r2SCAN gives ordered Cd0.2Zn0.8O (I4/mmm, No. 139) (biaxially strained by -2% in the (001) plane) a calculated lowest direct bandgap of 2.413 eV.
PET-OMat-S (machine-learned potential) predicts that Mg3Cu4Ga (I4/mmm) has an atomic volume of 14.8 Å³/atom.
rev-vdW-DF2 gives 1T-TaTe2 (P-3m1, No. 164) an atomic volume of 26.8 Å³/atom. Measurements on TaTe2 (C2/m) find a volume of 26.32 Å³/atom (diffraction).
RS-DDH predicts that LaYbH2O4 (Pm, No. 6) (biaxially strained by -0.8% in the (100) plane) (remark: 4f levels left out) has a calculated band gap of 6.23 eV.
HSE06+D3(BJ) predicts that C2H6Mg (P21/c, No. 14) has an electron band mass of 0.44 m₀.
PBEsol predicts that Mg2Rh3Pt (R-3m) (at 2.5 GPa) has an atomic volume of 15.8 Å³/atom.
LDA+U gives SnB2VO6 (R-3) a magnetic moment per atom of 0.10 μ_B/atom.
HSE06 gives Nb2MoNi (Fm-3m, No. 225) (in the Nb2MoRu lattice) (remark: doubtful: the cells may be in different spin or electronic states, so their differences needn't come from the stated change) a magnetic moment per atom of 0.47 μ_B/atom.
r2SCAN gives SrCaMo2O8 (I-4, No. 82) (remark: doubtful: two programs disagree under PBEsol) a k at 193 nm of 0.641.
LDA gives FeMoO4Cl (P4/nmm, No. 129) (remark: doubtful: it includes the strain energy of another functional's geometry) a formation energy per atom of -1.67 eV/atom.
OFR2 predicts that Li2MoF6 (P312, No. 149) (biaxially strained by -0.5% in the (0001) plane) has an electronic density of states near the Fermi level (within about 0.2 eV) of 0.851 states/eV per atom, a near-EF spin polarization of 100 %, a largest single-site spin moment (m_max) of 1.699 Bohr magnetons, a strain energy of 0.277 meV/atom and a mean in-plane stress (negative in compression) of -0.525 GPa.
HSE06 gives Hf2TaGe2 (P4/mbm, No. 127) an atomic volume of 17.9 Å³/atom.